First-principles data

[vdW-DF3-opt1] trigonal Ga5InN5Sb (space group P3m1): ΔE_f = -0.3 eV/atom
[HSE06] orthorhombic Pt4La4SbP3 (space group Imm2): density of states within about 0.4 eV of the Fermi energy = 0.294 states/eV per atom
[PET-OMat-S (machine-learned potential)] orthorhombic V2CaO5 (space group Pmmn) (remark: without LO-TO splitting): highest-frequency Γ mode without LO–TO splitting = 897 cm^-1; vs experimental value: highest zone-centre phonon 956 cm⁻¹ (unpolarized infrared reflectivity)
[GGA-PBEsol] orthorhombic SrCa3O4 (space group Cmmm): cell volume per atom = 14 Å³/atom
[AM05] rhombohedral AlNb2C (space group R-3m): density of states within about 0.2 eV of the Fermi energy = 0.539 states/eV per atom, mean carrier speed at the Fermi energy = 4.134 10⁵ m/s
[MACE-MPA-0 (machine-learned potential)] Ba3O2Se (space group P-3m1): ΔE_f = -2.3 eV/atom
[r²SCAN] monoclinic ZrO2 (space group P21/c), -3.6% uniaxial strain along [010], other dimensions held: energy relative to the unstrained structure = 17.92 meV/atom, longitudinal stress in uniaxial tension (+) or compression (−) = -11.99 GPa
[evGW0@r2SCAN] orthorhombic LiKO (space group Cmce), under +1.5% shear between [100] and [010]: calculated band gap E_g = 5.1 eV
[r²SCAN] AlMn2B2 MAB phase (space group Cmmm), (001) biaxial strain, ε = +2%: cell volume per atom = 9 Å³/atom; vs experimental value: unstrained AlMn2B2 (Cmmm): volume 9.35 Å³/atom (diffraction)
[GGA-PBEsol] orthorhombic WMoNb3 (space group Cmcm): compression modulus = 227 GPa
[vdW-DF-cx+SOC] trigonal Mo3SnS2Se6 (space group P3m1): density of states within about 0.4 eV of the Fermi energy = 0.190 states/eV per atom
[B3PW91] cubic AgCaSrP (space group F-43m): calculated direct gap E_g,dir = 0.875 eV
[r2SCAN+D3(BJ)] monoclinic NbOCl2Br (space group C2/m), at 2 GPa: calculated band gap E_g = 2.4 eV
[LDA] rhombohedral InTi2B6 (space group R-3m): density of states within about 0.2 eV of the Fermi energy = 0.211 states/eV per atom
[PET-OMat-S (machine-learned potential)] trigonal Zn2HgS2Te (space group P3m1) (remark: without LO-TO splitting): highest-frequency Γ mode without LO–TO splitting = 298 cm^-1
[LMBJ] monoclinic Al4SrS7 (space group C2/c): calculated band gap E_g = 4.0 eV
[LDA] cubic Cs2SiH6 (space group Fm-3m): static dielectric constant ε_0 = 6
[LDA] orthorhombic Al6Ni2FeMn3 (space group Cmmm): density of states within about 0.4 eV of the Fermi energy = 0.581 states/eV per atom, spin polarization near the Fermi level = -28.72 %, highest spin moment of any atom = 2.073 μB
[GGA-PBEsol] RbNaO (space group R-3m) (remark: doubtful: it relaxed to a cell whose proportions differ from the given one's by over 8%): static dielectric constant ε_0 = 9
[GGA-PBEsol] AuB3 (space group P-6m2): cell volume per atom = 9 Å³/atom
[HSE06] tetragonal Cd5S3Te2 (space group I-4m2), -1.5% uniaxial deformation along [001]: lowest optical phonon frequency at Γ (imaginary shown as negative) = 30.98 cm^-1
[HSE06] monoclinic InGeI2Br (space group Cm): calculated band gap E_g = 2.1 eV
[HSE06@PBE] tetragonal Al2BP3 (space group I-4m2): calculated direct gap E_g,dir = 1.809 eV
[HISS] orthorhombic PtFrH2 (space group Cmcm): calculated band gap E_g = 0.0 eV